Calculated properties

Task: estimate the PBE+D3 result for the (11-20) surface of CdAg (P-6m2) (9.0 Å film) (remark: doubtful).
Answer: density of states within about 0.2 eV of the Fermi level 0.330 states/eV per atom

Q: What does r2SCAN meta-GGA give for the cuprite-type Ag2O (111) surface (10.9 Å thick)?
A: The electron affinity is 4.52 eV.

Q: What does MACE-MPA-0 (machine-learned potential) give for a neutral vacancy on the O sublattice in AuCuO (Cmme, #67) (24-atom cell, chemical potentials of the pure elements) (remark: doubtful: it relaxed to a cell whose proportions differ from the given one's by over 8%)?
A: The formation energy is 1.10 eV.

Q: What does r2SCAN meta-GGA give for Ga3As2P (I-4m2, #119)?
A: The calculated widest gap near the Fermi level is 1.377 eV and the calculated gap between filled and empty levels is 1.377 eV.

Q: What does DFT (PBEsol) give for the TiMo6 (110) surface (C2/m, #12) (8.6 Å thick)?
A: The mean distance to the nearest neighbour is 2.574 Å, the distance between the film's outermost nuclei is 7.562 Å and the shortest distance between two atoms is 2.476 Å.

Q: What does DFT (PBEsol) give for Co4SiGe3 (Cm, #8) (remark: without LO-TO splitting)?
A: The highest zone-center phonon frequency is 441 cm-1.

Task: estimate the MACE-MPA-0 (machine-learned potential) result for Cd3Ag2Hg10Te15 (P1, #1) (short dopant–dopant distance) (remark: doubtful: the cells may differ in a second way, such as a distortion that only some of them made, so their differences needn't come from the stated change).
Answer: interaction energy of the pair (negative for attraction) 0.279 eV

Task: estimate the r2SCAN meta-GGA result for a neutral vacancy on the Nb sublattice in Hf3Nb2CN4 (R-3m, #166) (supercell of 40 atoms).
Answer: density of states within about 0.4 eV of the Fermi level 0.277 states/eV per atom

Task: estimate the SevenNet-0 (machine-learned potential) result for the (110) surface of HfSnO4 (C2/m) (11.3 Å film).
Answer: surface energy 0.83 J/m2

Q: What does r2SCAN meta-GGA give for the MgZr (11-20) surface (R-3m, #166) (9.1 Å thick)?
A: The mean distance to the nearest neighbour is 2.958 Å, the distance between the film's outermost nuclei is 7.638 Å and the shortest distance between two atoms is 2.852 Å.

In experiments on CdS (P63mc), the ionisation energy is 7.21 eV.
Task: estimate the PBE+D3 result for the wurtzite CdS (11-20) surface (P63mc, #186) (4.1 Å thick).
Answer: ionization energy 6.11 eV

Task: estimate the DFT (PBEsol) result for a neutral N interstitial in δ′-NbN (supercell of 36 atoms).
Answer: density of states within about 0.4 eV of the Fermi level 0.211 states/eV per atom

Task: estimate the PBE+rVV10L result for the TiSnS4 (110) surface (Imma, #74) (5.1 Å thick).
Answer: ionization energy 6.07 eV

Experimentally, GeSe (Pnma) has an electron affinity of 4.27 eV (ionisation energy less the band gap).
Task: estimate the DFT-LDA result for a two-dimensional crystal of orthorhombic GeSe (2 ML).
Answer: electron affinity 3.85 eV

Task: estimate the DFT (PBE) result for a (100)-cut slab of MoPt (thickness ≈ 11 Å, indexed as {0001} in the underlying hexagonal cell, Re substituted for the outermost Mo).
Answer: mean distance to the nearest neighbour 2.675 Å, height between the outermost atoms 8.937 Å and distance from a replaced site to the nearest atom of the rest of the film 2.597 Å

Task: estimate the r2SCAN meta-GGA result for the cubic CsO4Cl (001) surface (12.1 Å thick).
Answer: surface energy 0.07 J/m2

Task: estimate the r2SCAN+rVV10 result for TaTi4C5 (R-3m, #166).
Answer: density of states within about 0.4 eV of the Fermi level 0.196 states/eV per atom

Q: What does PBE+D3(BJ) give for a two-dimensional crystal of CuTe2Cl (P21/c, #14) (2 ML)?
A: The ionization energy is 5.03 eV.

Task: estimate the DFT (PBE) result for a (010)-cut slab of Ta2O5 (approx. thickness 13 Å, Se instead of the outermost O).
Answer: mean distance to the nearest neighbour 2.124 Å, height between the outermost atoms 13.81 Å and distance from a replaced site to the nearest atom of the rest of the film 2.578 Å

Q: What does DFT (PBEsol) give for Au on the Ag site in Ti2Ag (I4/mmm, #139) (site fraction 1/9)?
A: The density of states within about 0.4 eV of the Fermi level is 0.750 states/eV per atom.

Q: What does HSE06+D3(BJ)-ATM give for a neutral H interstitial in Li2TaNbO6 (R3) (40-atom cell)?
A: The calculated widest gap near the Fermi level is 3.752 eV, the calculated gap between filled and empty levels is 1.677 eV, the net spin moment of the cell is 1 μB and the largest spin moment on one atom is 0.334 μB.

Q: What does DFT-LDA give for the orthorhombic TiNiSi (100) surface (Pnma, #62) (6.2 Å thick)?
A: The density of states within about 0.2 eV of the Fermi level is 0.874 states/eV per atom.

Q: What does PET-OMAD-S (machine-learned potential) give for Zn2PI (P3m1)?
A: The volume is 25.0 Å³/atom.

Q: What does PET-OMAD-S (machine-learned potential) give for In6P4SbAs (C222, #21)?
A: The volume is 27.2 Å³/atom.